Calculated properties

1. S3SeSi8Zr12 (P21/m): DFT-r2SCAN density 5.77 g/cm³, energy above competing phases 40 meV/atom, cohesive energy 6.08 eV/atom, states at Fermi level 0.33 per eV per atom
2. (10-13) HfRh2Sn surface (P63/mmc): DFT-r2SCAN surface energy 1.60 J/m2
3. (0001) NbO2Rb surface (P63/mmc): DFT-r2SCAN (remark: may be polar) surface energy 1.93 J/m2
4. Cl4MgRb2 (I4/mmm): r²SCAN+rVV10 density 2.84 g/cm³, energy above competing phases -3 meV/atom, cohesive energy 3.56 eV/atom
5. MnIn31As31Se (R3m): r²SCAN+rVV10 energy of formation -0.36 eV/atom
6. AlI4Na (Pnma): r²SCAN+rVV10 volume 39.6 Å³/atom; vs experiment: volume 41.29 Å³/atom (diffraction)
7. Sr19O18(O2) (P4/n): DFT-r2SCAN mean surface energy of the equilibrium shape 0.62 J/m², share of the equilibrium shape on its main form of face 49 %, flatness of the equilibrium shape 1.76, elongation of the equilibrium shape 1, sphericity of the equilibrium shape 0.81, formation energy of a 5 nm particle -2.719 eV per atom
8. MgCdS2 (I-42d): r²SCAN+rVV10 net moment 0.00 μB/atom
9. Rb2In6WMo23Se10S14 (Pm): DFT-HSE06 calculated band gap 0.18 eV
10. (101) Ge2IrNi surface (P21), NSP calculation: r²SCAN+rVV10 work function 4.53 eV
11. CuNdO3 (Pnma): DFT-r2SCAN bulk modulus 114 GPa
12. TlCoRhO4 (Pmmn): DFT-r2SCAN (remark: the magnetic order is undecided) largest atomic moment 0.35 μB, magnetisation 0.00 T, size of the spin polarisation at Fermi level 0.00 %, lead of parallel spins over the best other order -2 meV per magnetic atom
13. O6PbZr2 (P21/c): DFT-r2SCAN shear modulus 63 GPa, Young's modulus 167 GPa
14. (100) O7S2Ti3Y2 surface (Cmc21): DFT-r2SCAN surface energy 0.33 J/m2
15. Ba2BeN2O2Si (C2/m): r²SCAN+rVV10 bulk modulus 107 GPa
16. LaOI (R-3m), (0001) surface: DFT-r2SCAN surface energy 0.03 J/m2